First-principles data

formula, symmetry, case, method, remark, result, experiment
lanthanum oxysulphide, "Amm2, no. 38", -, "r²SCAN with independent particles and G0W0's gap, where absorption reaches 1 per μm", "by direct transitions alone, 0.58 eV above the indirect gap", photon energy at which absorption reaches 1 per μm 4.95 eV, -
Ba1 Tl3, "P63/mmc, no. 194", -, r²SCAN, -, density 9.31 g/cm³; energy above competing phases 6 meV/atom; cohesive energy 2.46 eV/atom; states at Fermi level 0.48 per eV per atom, -
Ba1 Bi1 K1, "Pnma, no. 62", -, HSE06+D3, -, volume 39.7 Å³/atom, -
thorium monotelluride, "P63/mmc, no. 194", -, r²SCAN+rVV10, -, volume 31.2 Å³/atom, ThTe (Pm-3m): volume = 28.02 Å³/atom (diffraction)
lanthanum mononitride, "P4/nmm, no. 129", -, vdW-DF-cx, -, density 6.99 g/cm³; energy above competing phases -159 meV/atom; states at Fermi level 0.04 per eV per atom, "LaN (cubic, Fm-3m): density = 6.73 g/cm³ (298 K)"
Li1 N2 Ta1, "I41/amd, no. 141", -, r²SCAN+rVV10, -, volume 10.0 Å³/atom, -
B1 Na1 O4 Si1, "P63, no. 173", -, r²SCAN+rVV10, -, volume 10.1 Å³/atom, volume = 10.25 Å³/atom (diffraction)
Cu1 Sb1 Zn1, "F-43m, no. 216", -, PBEsol with the coupling to phonons, -, Sommerfeld coefficient γ 2.78 mJ/(mol K²), -
As1 C2 Ti3, "P63/mmc, no. 194", -, r²SCAN, -, density 5.51 g/cm³; energy above competing phases -5 meV/atom; cohesive energy 6.37 eV/atom; states at Fermi level 0.57 per eV per atom, -
Nb6PdSn, Pm-3, "wavelength: 633, thickness: 10", "r²SCAN, from the optical spectrum", -, plasma energy of the free electrons 3.51 eV, -
Ge1 Ir1 La1, "I41md, no. 109", -, r²SCAN with the coupling to phonons, -, Sommerfeld coefficient γ in r2SCAN 3.02 mJ/(mol K²), -
Li4BeGeSi2, P3m1, -, r²SCAN, -, energy of formation -0.16 eV/atom, -
Cs2PdBr6, P-3m1, -, r²SCAN+rVV10, -, net moment 0.00 μB/atom, -
ordered Mg0.75Zn0.25O, "I4/mmm, no. 139", -, HSE06, -, net moment 0.00 μB/atom, -
B1 Cu2 F8 Li1, "P21/c, no. 14", -, r²SCAN+rVV10, -, energy above competing phases 58 meV/atom, -
Na2 Pt1 Se2, "Cmc21, no. 36", -, r²SCAN, -, density 5.88 g/cm³; energy above competing phases -34 meV/atom; cohesive energy 3.55 eV/atom, -
Ge2 I2 Te1, "R-3m, no. 166", -, HSE06+D3, -, volume 30.4 Å³/atom, -
Au5 K1, "P6/mmm, no. 191", -, r²SCAN+rVV10, -, density 13.52 g/cm³; energy above competing phases -31 meV/atom; cohesive energy 3.54 eV/atom; states at Fermi level 0.22 per eV per atom, -
HoCuAs2, P4/nmm, -, r²SCAN, -, energy of formation -0.93 eV/atom, -
TiP-type zirconium monoarsenide, "P63/mmc, no. 194", -, GGA-PBEsol, -, net moment 0.00 μB/atom, -
Bi1 O9 Sc3 Y2, "P63cm, no. 185", temperature: 300, Boltzmann equation in r²SCAN, -, "mean lattice thermal conductivity in r2SCAN at 300 K 5.67 W/(m K); lattice thermal conductivity in its worst direction at 300 K by the Boltzmann equation in r2SCAN 5.21 W/(m K); ratio of the best direction's lattice thermal conductivity to the worst's at 300 K by the Boltzmann equation in r2SCAN 1.13; mean width of the phonons, as a share of their frequency, in r2SCAN at 300 K 2.4 %; share of the lattice thermal conductivity that is tunnelling between modes at 300 K by the Boltzmann equation in r2SCAN 11 %", -
SrMg3Ga, P4/nmm, -, r²SCAN, -, density 2.99 g/cm³; energy above competing phases 1 meV/atom; cohesive energy 2.19 eV/atom; states at Fermi level 0.30 per eV per atom, -
As2 H1 K1 Ti2, "P4/mmm, no. 123", -, r²SCAN+rVV10, -, energy of formation -0.76 eV/atom, -
ε-dititanium nitride, "P42/mnm, no. 136", -, r²SCAN+rVV10, -, energy of formation -1.51 eV/atom, formation enthalpy = -397.4 kJ/mol (handbook value quoted as experimental)
S2 Se1 Zr1, "Pm, no. 6", "temperature: 300, mass of: Se, mass: 32.1", "Boltzmann equation in r²SCAN+rVV10, with Se's mass set to 32.1", -, "mean lattice thermal conductivity at 300 K by the Boltzmann equation in r2SCAN, with one element's mass changed 4.26 W/(m K); lattice thermal conductivity in its best direction at 300 K by the Boltzmann equation in r2SCAN, with one element's mass changed 7.80 W/(m K); lattice thermal conductivity in its worst direction at 300 K by the Boltzmann equation in r2SCAN, with one element's mass changed 0.58 W/(m K); ratio of the best direction's lattice thermal conductivity to the worst's at 300 K by the Boltzmann equation in r2SCAN, with one element's mass changed 13.35; mean lattice thermal conductivity with one isotope of each element at 300 K by the Boltzmann equation in r2SCAN, with one element's mass changed 4.32 W/(m K); mean width of the phonons, as a share of their frequency, at 300 K by the Boltzmann equation in r2SCAN, with one element's mass changed 2.3 %", -
hafnium(IV) sulfide, "P63mc, no. 186", -, HSE06, -, theoretical band gap 1.94 eV, HfS2 (P-3m1): band gap = 1.96 eV (indirect)
Na2 S4 Si1 Zn1, "I-4, no. 82", -, r²SCAN, without LO-TO splitting, top optical phonon 517 cm-1, -
Be2 Ca1 Pd3, "P6/mmm, no. 191", -, GGA-PBEsol, -, density 7.10 g/cm³; states at Fermi level 0.27 per eV per atom, -
Heusler Ru2MnSi, Fm-3m, -, r²SCAN, -, "spin polarisation of the current, negative for the minority spin 0.0 %; lowest plasma frequency of any direction 3.88 eV; highest plasma frequency of any direction 3.88 eV; resistivity times mean free path 13.4 10⁻¹⁶ Ω m²; resistivity times mean free path, along the best axis 13.4 10⁻¹⁶ Ω m²; resistivity times mean free path, along the worst axis 13.4 10⁻¹⁶ Ω m²", -
Ba1 Na1 Sb1, "P-62m, no. 189", -, "r²SCAN+rVV10 with independent particles and G0W0's gap, at 1064 nm", -, "birefringence at 1064 nm, if that lies below the direct gap 0.039; refractive index at 1064 nm, if that lies below the direct gap 2.90", -
Ga3 In4 Se3, "P-3, no. 147", -, r²SCAN+rVV10, -, density 5.92 g/cm³; energy above competing phases 32 meV/atom; cohesive energy 3.15 eV/atom; states at Fermi level 0.14 per eV per atom, -
Mo1 Zn9, "R-3m, no. 166", -, "a learned potential, Reuss's bound at 300 K, on a structure that the potential relaxed and DFT didn't", -, Reuss bulk modulus at 300 K by a learned potential 95.4 GPa, -